At the DFT-r2SCAN level, N8NbTi7 (Fm-3m) shows a magnetization M of 0.00 μ_B/atom.

According to r2SCAN with spin-orbit coupling, Y2Te3 (P-4m2) has a signed inversion gap at the r2SCAN level (positive if normal, negative if inverted) of 0.36 eV.

At the DFT-r2SCAN level, Ba2Fe4OS5 (Pmc21) shows a ΔEf of -1.33 eV per atom.

At the DD-r2SCANH with spin-orbit coupling level, chalcopyrite ZnSiP2 (I-42d) shows a calculated VBM–CBM gap of 2.06 eV. In the lab, ZnSiP2 (I-42d) shows a band gap of 2.07 eV (experimental pseudodirect gap quoted from Landolt-Börnstein).

At the DFT-HSE06 level, Bi2O5Te (C2) shows a calculated minimum vertical gap between the valence and conduction bands of 3.11 eV and a calculated band gap with SOC of 3.06 eV. In the lab, Bi2O5Te (Aem2) shows a band gap of 3.21 eV.

According to DFT-r2SCAN, In2PdTe4Zn (102) (I-42m) has a γ_surf of 0.22 J/m².

At the strained cells' stresses (r2SCAN) level, CoPaSn (F-43m) (temperature: 900, bands: hse06, carriers: holes, doping: 19) shows an AMSET input longitudinal modulus of 210 GPa.

According to DFT-r2SCAN, ZrTi4InGaC3 (R3m) (spin-orbit: if heavy) has an electrical resistivity due to phonon scattering at 300 K in the direction of highest conductivity (r²SCAN plus any spin-orbit coupling correction) of 11.54 uOhm cm, a r2SCAN electrical resistivity anisotropy ratio (max/min, including any SOC correction) of 11.29, a ρph(77 K) from Ziman's formula (r2SCAN, with any SOC correction) of 1.84 uOhm cm, a r2SCAN phonon-limited temperature coefficient of resistivity α at 300 K with any correction for spin-orbit coupling of 0.421 % per K, a Drude relaxation time at 300 K (r2SCAN, with any spin-orbit correction) of 24.8 fs and a Drude plasma frequency from r2SCAN, SOC-corrected where applicable of 3.45 eV.

According to rev-vdW-DF2, As (arsenic) (Pm-3m) has a cell volume per atom of 20.2 A^3/atom. Experiment gives As (R-3m) a volume of 21.52 Å³/atom (299 K, diffraction).

According to r2SCAN+rVV10, Ba6NiHf5O18 (R-3m) has a ΔEf of -3.39 eV per atom.

According to DFT-r2SCAN, Lu2Ti2O7 (C2/m) (temperature: 300) has a lattice contribution to the c-axis thermal conductivity at 300 K from Boltzmann transport theory at the r2SCAN level of 5.79 W/(m K).

According to DFT-PBEsol, Rb3P6N11 (P4bm) has a cell volume per atom of 12.1 A^3/atom.

At the DFT-PBEsol level, B4C3ScZr4 (P-3m1) shows a density of 5.94 g/cm³, an energy relative to the most stable decomposition products of 72 meV/atom and an electronic density of states at the Fermi level N(EF) of 0.15 per eV per atom.

At the r2SCANh level, MgWO4 (P-1) shows a calculated minimum vertical gap between the valence and conduction bands of 4.81 eV, a calculated band gap with SOC of 4.27 eV, a density of 5.96 g/cm³ and an energy relative to the most stable decomposition products of 34 meV/atom. Experiment gives MgWO4 (P2/c) a band gap of 4.95 eV (77 K, excitation threshold of thermally stimulated luminescence) and a density of 6.89 g/cm³. Experiment gives MgWO4 (wolframite, P2/c) a band gap of 4.06 eV (direct, optical absorption).

According to DFT-r2SCAN, AsLaP2Si (120) (Pna21) has a γ_surf of 0.69 J/m².

According to DFT-r2SCAN, BaLa2MnS4Te (I4/mcm) has a modulus of rigidity (G) of 25 GPa and a Young's modulus of elasticity of 64 GPa.